Na3Fe2S4 (Pnma): calculated and measured properties

### Volume
| source | value | notes |
|---|---|---|
| DFT (r2SCAN) | 20.72 Å³/atom | calculated |
| measured | 21.00 Å³/atom | diffraction |

### Density
| source | value | notes |
|---|---|---|
| DFT (r2SCAN) | 2.75 g/cm³ | calculated |
| measured | 2.71 g/cm³ | X-ray density, X-ray diffraction |